Simulation summary

DFT-PBEsol run on monoclinic Ag1 Bi2 Br1 S3 (P2_1/m), -2.4% uniaxial strain along [100] finished: hole mass (harmonic mean over directions) = 0.479 m_e, energy relative to the unstrained cell = 2.027 meV/atom, uniaxial stress, positive in tension = -1.111 GPa
GFN1-xTB (tight binding) run on zinc-blende GaN (F-43m), +0.8% uniaxial strain along [001] finished: volume = 13 Å³ per atom [measured: unstrained GaN (P63mc): volume 11.52 Å³/atom (diffraction)]
DFT-PBE run on cubic Co (Fm-3m) finished: net magnetic moment = 1.7 μB per atom [measured: saturation moment per atom 1.7 μB (fcc, bulk phase value)]
WC run on trigonal O2 Ti1 (P3_121), +1% uniaxial strain along [0001], other dimensions held finished: energy relative to the unstrained cell = 0.688 meV/atom, uniaxial stress, positive in tension = 1.149 GPa